Calculated properties

Calculations on VPtAl (P6_3/mmc, hexagonal) (AFM stacking of FM (10-10) layers) with r²SCAN (remark: doubtful) yield a largest spin moment on one atom of 2.051 μB.
Calculations on BaFe2P4O14 (C2/c) with PBEsol (remark: not the ground state) yield a largest spin moment on one atom of 3.998 μB.
Calculations on Ba2FeNbO6 (P4/mmm, tetragonal) (ordering with P4/mmm symmetry, 67% of pairs unlike) with mBEEF yield a largest spin moment on one atom of 4.139 μB.
Calculations on alpha-NiMoO4 (biaxial ε∥ = +2.4%, (100) plane) with r2SCAN+rVV10 yield a largest spin moment on one atom of 1.666 μB, an energy relative to the unstrained cell of 9.514 meV/atom and a mean in-plane stress, positive in tension of 5.198 GPa. In the lab, unstrained NiMoO4 (C2/m) shows an ordered moment of 1.62 μB (for Ni, 1.5 K, neutron powder diffraction).
With HSE06+D3(BJ), we obtain for C20H12N4NiS8 (P-1) a largest spin moment on one atom of 0.286 μB.
Calculations on C10H22MnN4O16P4 (P-1, triclinic) (under 5 GPa) with rVV10 yield a largest spin moment on one atom of 4.267 μB.
With mBJ, we obtain for Na3Mn2BiO6 (C2, monoclinic) ((001) biaxial strain, ε∥ = +2.25%, ε⊥ = 0) a largest spin moment on one atom of 3.581 μB.
Calculations on Na2PdNiO4 (P2/m) (spins up-up-down) with mBEEF yield a largest spin moment on one atom of 1.628 μB and an energy relative to the parallel start of 1.138 meV per Ni atom.
Calculations on CuCl2 (P2_1/c, monoclinic) with MN15 yield a largest spin moment on one atom of 0.587 μB. Experiment gives CuCl2 (C2/m) an ordered moment of 0.5 μB (for Cu, at 2 K, by neutron diffraction, on a powder).
Calculations on CdMnS2 (Cm) (-1% biaxial strain in the (100) plane) with SCAN yield a largest spin moment on one atom of 4.286 μB.
Calculations on PbCoS2 (P4/nmm, tetragonal) (FM) with GAM (remark: doubtful) yield a largest spin moment on one atom of 0.601 μB.
With r²SCAN, we obtain for MoGaF6 (Fm-3m, cubic) a largest spin moment on one atom of 2.599 μB.
Calculations on Li2MnCl4 (I-42m, tetragonal) with DD-r2SCANH yield a largest spin moment on one atom of 4.576 μB.
With HSE06, we obtain for Ba2CoCuN2 (Pmmm, orthorhombic) a largest spin moment on one atom of 1.760 μB.
With r²SCAN, we obtain for Rb2CuCrCl6 (P-3m1, trigonal) (collinear up-up-down state) a largest spin moment on one atom of 2.732 μB and an energy relative to the parallel start of -0.002 meV per Cr atom.
Calculations on ZrVS4 (P-3m1, trigonal) with HISS yield a largest spin moment on one atom of 1.127 μB.
With r²SCAN, we obtain for AgHoO2 (R-3m, rhombohedral) (remark: not the ground state) a largest spin moment on one atom of 3.886 μB.
Calculations on Cr4AgHgSe8 (F-43m, cubic) (all spins aligned parallel) with HSE06 yield a largest spin moment on one atom of 2.965 μB.
Calculations on cubic CsMnCl3 (biaxial ε∥ = -1.5%, (001) plane) with r²SCAN yield a largest spin moment on one atom of 4.338 μB.
Calculations on ilmenite NiTiO3 (R-3, rhombohedral) (under 12 GPa) with PBEsol+SOC yield a largest spin moment on one atom of 1.477 μB and a largest orbital moment on one atom, in size of 0.133 μB. In experiments on NiTiO3 (R-3) at ambient pressure, the ordered moment is 2.25 μB (for Ni).
Calculations on CrBrI2 (Amm2, orthorhombic) with optPBE-vdW (remark: not the ground state) yield a largest spin moment on one atom of 2.989 μB and an energy relative to the Ama2 structure of -0.280 meV/atom.
Calculations on ordered MnS0.25Se0.75 (Amm2, orthorhombic) with r²SCAN (remark: not the ground state) yield a largest spin moment on one atom of 4.499 μB.
With optB86b-vdW, we obtain for V3Fe (Pm-3n, cubic) (in the unit cell of V3Rh) a largest spin moment on one atom of 0.000 μB.
With PBEsol+SOC, we obtain for PrAlH6 (R-3m, rhombohedral) a largest spin moment on one atom of 1.824 μB and a largest orbital moment on one atom, in size of 1.463 μB.
With LDA+U, we obtain for MnSe (P-3m1, trigonal) ((0001) biaxial strain, ε∥ = +2%, ε⊥ = 0) a largest spin moment on one atom of 4.352 μB.
Calculations on Na2MnSnO4 (P2/m, monoclinic) (AFM stacking of FM (100) layers) with HSE06 yield a largest spin moment on one atom of 4.565 μB.
Calculations on Cr5Ir (P4/mmm, tetragonal) (under 8 GPa) with PBEsol (remark: doubtful) yield a largest spin moment on one atom of 0.168 μB.
With r2SCANh, we obtain for TiVF6 (I4/mmm, tetragonal) (in the unit cell of ZrVF6) a largest spin moment on one atom of 2.628 μB.
Calculations on NdNi4Cu (Cmmm) with vdW-DF2 yield a largest spin moment on one atom of 2.940 μB.
Calculations on Ca6CrSO7 (F-43m, cubic) with PBEsol yield a largest spin moment on one atom of 1.817 μB, a Poisson's ratio (Hill average) of 0.256, a longitudinal speed of sound in a polycrystal of 7.393 km/s, a transverse speed of sound in a polycrystal of 4.232 km/s and an elastic Debye temperature of 569.6 K.
With HSE06, we obtain for TaTi2O6 (P-31m, trigonal) (ordering with P-31m symmetry, 33% of pairs unlike) a largest spin moment on one atom of 0.740 μB.
With PBEsol, we obtain for Cu2MnI4 (Fmm2, orthorhombic) a largest spin moment on one atom of 4.099 μB.